First-principles data

CaAl12O19 [P63/mmc]; r²SCAN; formation energy: -3.3 eV/atom; vs measured: formation enthalpy -10720 kJ/mol (298 K, alkali borate solution calorimetry at 1063 K)
Te2SO7 [Pmn21], (100) surface, ending in O over Te; r2SCAN+rVV10; empty surface states below conduction bottom: 0.37 eV; tensile surface stress averaged over directions: 0.2 N/m
4H-carborundum, substitutional F impurity at the C site adjacent to a substitutional vanadium impurity at the Si site; r²SCAN (remark: F_C–V_Si(+4) may not be converged); transition level above valence band (+4/+3): 0.02 eV
cubic InNi4Tm(110) surface [F-43m], terminated by half a layer of Ni, with TmNi2In beneath; r²SCAN; outer atoms move out from slab middle (Ni): -0.30 Å